We ran HSE06 hybrid DFT on face-centered cubic elemental silver (under biaxial strain of -1.5% in the (110) plane) (remark: doubtful) and found that its ΔE vs. the undeformed cell is 0.907 meV atom⁻¹.
We ran DFT (PBEsol) on Cd3Sn2SSe4 (R3m) and found that its theoretical minimum direct band gap is 0.699 eV.
We ran DFT (PBEsol) on monoclinic Na2S4ScTi (P2/m) and found that its volume is 18.7 Å^3/atom.
When monoclinic IrPdPt2Si4 (Pm) is calculated with r2SCAN meta-GGA, the volume is 14.8 Å^3/atom.
We ran r2SCAN meta-GGA on monoclinic HIOSr (C2/m) (remark: doubtful) and found that its direction-averaged hole mass m_h (harmonic mean) is 1.290 m₀.
When trigonal IrMoO6Ru (P3m1) (under biaxial strain of -2.4% in the (0001) plane) is calculated with DFT (PBEsol), the density of states within about 0.2 eV of the Fermi energy is 0.444 states/eV per atom, the spin polarisation of the electronic states near the Fermi level is -18.77 %, the largest atomic spin magnetic moment is 1.059 Bohr magnetons, the ΔE vs. the undeformed cell is 16.45 meV atom⁻¹ and the mean biaxial stress (tension positive) is -8.830 GPa.
When orthorhombic Cu2GeSTe2 (Imm2) (+1.5% [100]/[010] shear strain) is calculated with PET-OMat-S (machine-learned potential), the ΔE vs. the undeformed cell is 0.328 meV atom⁻¹ and the shear stress component is 0.251 GPa.
When trigonal CoH6K2Ni (P-3m1) is calculated with DFT (PBEsol), the S-wave velocity of the polycrystalline material is 2.539 km s⁻¹ and the θ_D from the mean sound velocity is 365.4 K.
When orthorhombic dinitrogen monoxide (Pnma) (under 2 GPa) is calculated with DFT-LDA, the theoretical minimum direct band gap is 5.757 eV.
When Zr2TiVS8 (P-3m1) (at 4 GPa) is calculated with rev-vdW-DF2, the largest atomic spin magnetic moment is 1.076 Bohr magnetons.
When rhombohedral AgAu3Ga4O8 (R-3m) (constrained to the AgAu3In4O8 lattice) is calculated with evGW@r2SCAN, the theoretical VBM–CBM gap is 1.25 eV.
When tetragonal N4PScZn2 (I-4) is calculated with RPA@r2SCAN (remark: doubtful: it includes the strain energy of another functional's geometry), the enthalpy of formation is -0.78 eV/atom.
We ran PBEsol+SOC on UAu4Al (F-43m) and found that its total magnetic moment per atom is 0.40 μB per atom.
When C5H10N2Se2 (C2/c) (on the lattice of C5H10N2S2) is calculated with r2SCANh, the theoretical minimum direct band gap is 3.610 eV.
When rhombohedral GaNiO6Sc2 (R3) (constrained to the Sc2NiAlO6 lattice) is calculated with r2SCAN meta-GGA, the total magnetic moment per atom is 0.10 μB per atom.
When monoclinic Hf3Te8Ti (C2/m) is calculated with rev-vdW-DF2, the Hf-site bond length averaged over the 6 nearest neighbours is 2.873 angstrom.
We ran r2SCAN meta-GGA on cubic CdCrO6SnSr (F-43m) and found that its total magnetic moment per atom is 0.20 μB per atom.
When orthorhombic FeNi4Pd2Pt (Pmmm) (constrained to the FeCo2PtNi4 lattice) is calculated with BLYP, the total magnetic moment per atom is 0.76 μB per atom.
When tetragonal Al2Zn5 (I4/mmm) (under 2.5 GPa) is calculated with r2SCAN meta-GGA, the lattice constant a is 3.461 angstrom, the lattice parameter c is 17.58 angstrom, the density ρ is 6.005 g/cm^3, the nearest-neighbor distance averaged over all atoms is 2.505 angstrom and the Zn-site bond length averaged over the 14 nearest neighbours is 2.919 angstrom.
We ran r2SCAN meta-GGA on monoclinic IrMoNi (P2_1/m) (under biaxial strain of -1% in the (001) plane) and found that its lattice constant a is 4.565 angstrom, its unit-cell parameter b is 4.269 angstrom, its lattice parameter c is 4.669 angstrom, its density ρ is 14.48 g/cm^3, its nearest-neighbor distance averaged over all atoms is 2.576 angstrom and its minimum first-shell coordination distance d_min of Ni is 2.567 angstrom.
When cubic Fe3V (Pm-3n) is calculated with DFT (PBEsol) (remark: doubtful), the volume is 11.4 Å^3/atom.
When Sr4Ni3As (Pmm2) is calculated with HSE06 hybrid DFT, the density of states within about 0.2 eV of the Fermi energy is 0.374 states/eV per atom.
When monoclinic Pd5Pt2 (C2/m) is calculated with r2SCAN meta-GGA, the density of states within about 0.2 eV of the Fermi energy is 1.884 states/eV per atom.
We ran HSE06 hybrid DFT on orthorhombic MgS6Zn5 (C222) and found that its theoretical VBM–CBM gap is 3.54 eV.
We ran DFT (PBEsol) on Li4Hf2Se5S (Pm) and found that its enthalpy of formation is -1.34 eV/atom.
We ran HSE06 hybrid DFT on tetragonal AlMg3Pt4 (I4/mmm) and found that its theoretical VBM–CBM gap is 0.00 eV.
We ran HSE06 hybrid DFT on a sheet of SnInBiTe4 (remark: doubtful) and found that its E_vac − E_VBM is 5.38 eV.
When orthorhombic Pb4SSe3 (Cmmm) is calculated with r2SCAN meta-GGA, the bulk modulus B is 53 GPa.
When cubic FeMo3 (Pm-3n) (constrained to the V3Fe lattice) is calculated with HSE06 hybrid DFT, the largest atomic spin magnetic moment is 2.590 Bohr magnetons, the polycrystalline Poisson's ratio ν (Hill average) is 0.344, the aggregate compressional wave velocity V_P is 8.062 km s⁻¹, the S-wave velocity of the polycrystalline material is 3.926 km s⁻¹ and the θ_D from the mean sound velocity is 573.4 K.
When tetragonal Co2CuPt (P4mm) is calculated with PET-OMat-S (machine-learned potential) (remark: without LO-TO splitting), the highest phonon wavenumber at q = 0 (without LO–TO splitting) is 254 cm^-1.
When tetragonal sulfuric anhydride (P-42_1c) (under 3 GPa) is calculated with HSE06+D3(BJ), the theoretical VBM–CBM gap is 7.69 eV.
We ran HSE06 hybrid DFT on stannite CZGSe (under biaxial strain of +2% in the (100) plane, other dimensions fixed) and found that its theoretical minimum direct band gap is 0.750 eV, its ΔE vs. the undeformed cell is 7.362 meV atom⁻¹ and its mean biaxial stress (tension positive) is 2.604 GPa. In experiments on unstrained Cu2ZnGeSe4 (I-4), the band gap is 1.38 eV (powder, diffuse reflectance).